Simulation summary

CdSnAs2 (R-3m, rhombohedral), (11-20) surface plane, 6.0 Å film | DFT (PBEsol) | density of states N(E) averaged over approximately E_F ± 0.2 eV 0.787 states/eV per atom
C (Fd-3m) | DFT-LDA | average volume per atom 5.5 Å³ per atom; vs expt.: volume = 5.67 Å³/atom (diffraction)